Calculated properties

| crystal | symmetry | system | theory | remark | mean atomic volume [Å3/atom] | experimental value |
|---|---|---|---|---|---|---|
| cubic strontium scandium ruthenium oxide Sr2ScRuO6 | #225 | - | rMS-RPBEl | not the ground state | 13.2 | - |
| tetragonal Mg3BN3 | #123 | uniaxial strain ε = +2.4% along [001] | r²SCAN | - | 10.8 | unstrained Mg3BN3 (P63/mmc): volume 12.46 Å³/atom (diffraction) |
| tetragonal silver tin antimonide Ag4SnSb | #123 | under biaxial strain of +1% in the (110) plane | PET-MAD-S 1.6 (machine-learned potential) | - | 20.4 | - |
| rhombohedral NaAgYInI6 | #146 | - | r²SCAN | - | 39.9 | - |
| rhombohedral magnesium zinc oxide Mg3Zn2O5 | #166 | - | PBEsol | - | 9.5 | - |
| 3R-MoSe2 | - | under biaxial strain of -1.2% in the (0001) plane | LDA | - | 19.0 | - |
| trigonal silver tin gallium fluoride AgSnGaF6 | #143 | under biaxial strain of +3% in the (0001) plane | PBEsol | - | 14.5 | - |
| tetragonal RbScF2Cl2 | #123 | - | PET-MAD-S 1.6 (machine-learned potential) | - | 23.2 | - |
| tetragonal LaRh2B2N | #139 | - | LAK | - | 13.0 | - |
| monoclinic yttrium aluminum chloride YAlCl6 | #5 | - | optB88-vdW | - | 25.5 | - |
| trigonal scandium sulfide Sc2S3 | #164 | - | rVV10 | - | 21.8 | - |
| hexagonal Hf3In3Al2 intermetallic | #189 | - | vdW-DF3-opt2 | - | 20.5 | - |
| orthorhombic Mg5S3SeTe | #44 | - | CAM-B3LYP | - | 25.3 | - |
| orthorhombic CdZn4SSe4 | #44 | - | PBEsol | - | 22.7 | - |
| Ni2B | I4/mcm | +2% biaxial strain in the (001) plane | HSE03 | - | 8.7 | unstrained Ni2B (I4/mcm): volume 8.82 Å³/atom (diffraction) |
| tetragonal Ta2Al intermetallic | #139 | - | HSEsol+SOC | - | 17.0 | - |
| rhombohedral PdPt2Bi2 intermetallic | #166 | under biaxial strain of -2% in the (0001) plane | r²SCAN+SOC | - | 21.0 | - |
| Pt3Cd | P-6m2 | - | PET-OMat-S (machine-learned potential) | - | 16.5 | - |
| tetragonal lithium bismuth sulfide Li3BiS4 | #121 | - | HSE06 | - | 22.4 | - |
| WHfTaC3 | Imm2 | - | PET-OMAD-S (machine-learned potential) | - | 11.0 | - |
| orthorhombic scandium gallium phosphide Sc2GaP | #63 | under biaxial strain of -0.5% in the (001) plane | r²SCAN | - | 19.3 | - |
| BaAgSn | P-6m2 | - | r²SCAN | - | 31.6 | - |
| monoclinic Mg4ClF7 | #6 | - | PET-MAD-S 1.6 (machine-learned potential) | - | 13.7 | - |
| hexagonal Cu3Sn intermetallic | #194 | under biaxial strain of -2% in the (0001) plane | HSE06 | - | 14.1 | unstrained Cu3Sn (Cmcm): volume 14.29 Å³/atom (293 K, diffraction) |